According to SevenNet-l3i5 (machine-learned potential), B2NP [I-42d] (remark: without LO-TO splitting) has a top optical phonon of 782 cm-1. At the PET-OMAD-S (machine-learned potential) level, Cd3HgTe4 [P-4m2] shows a bulk modulus of 40 GPa. According to DFT-LDA, beta-PbO2 (-1.5% uniaxial strain along [100]) (remark: doubtful: the cells may differ in a second way, such as a distortion that only some of them made, so their differences needn't come from the stated change) has a volume of 14.0 Å³/atom. In experiments on unstrained PbO2 (P42/mnm), the volume is 13.88 Å³/atom (diffraction). At the Stillinger-Weber (force field) level, Zn5Se3Te2 [R3m] shows a shear modulus (Hill average) of 32.59 GPa, a Young's modulus (Hill average) of 85.80 GPa, an elastic constant C11 of 140.0 GPa, an elastic constant C12 of 64.08 GPa, an elastic constant C13 of 47.65 GPa and an elastic constant C33 of 111.5 GPa. At the rev-vdW-DF2 level, RePt8 [I4/mmm] shows an energy of formation of -0.06 eV/atom. At the CHGNet 0.3.0 (machine-learned potential) level, MgZnPbSnS4 [P2/m] (+2.4% uniaxial strain along [010]) shows a volume of 21.4 Å³/atom. According to r2SCAN meta-GGA, CoPdNi4 [P3m1] (+1.2% uniaxial strain along [11-20]) has a volume of 11.5 Å³/atom. At the PET-OMat-S (machine-learned potential) level, Ba3STe2 [P-3m1] shows a volume of 40.6 Å³/atom. According to SevenNet-l3i5 (machine-learned potential), TaNbRu4Pt2 [I4/mmm] has a volume of 15.3 Å³/atom. According to TASK, NaScS2 [P-3m1] has a hole mass (harmonic mean over directions) of 0.562 m_e. According to HSE06 hybrid DFT, wurtzite BP (+2% uniaxial strain along [11-20]) has a calculated band gap of 1.61 eV. In experiments on unstrained BP (F-43m), the band gap is 2.0 eV (298 K). According to DFT (PBEsol), Li2BaCaSb2 [P-3m1] has an energy of formation of -0.98 eV/atom. According to PET-OMat-S (machine-learned potential), FeCr2S4 [C2/m] (at 6 GPa) has a volume of 13.6 Å³/atom. Experiment gives FeCr2S4 (Fd-3m) at ambient pressure a volume of 17.83 Å³/atom (diffraction). At the PET-OMAD-S (machine-learned potential) level, Ge3Si [P-4m2] (-1.5% uniaxial strain along [001]) shows an energy relative to the unstrained cell of 1.332 meV/atom and a uniaxial stress, positive in tension of -1.242 GPa. At the r2SCAN meta-GGA level, A15 Nb3Ga [Pm-3n] shows a density of states within about 0.2 eV of the Fermi level of 1.437 states/eV per atom. According to HSE06 hybrid DFT, Rb3I2Cl [Cmcm] has a mean distance from Cl to its 6 nearest neighbours of 3.480 Å.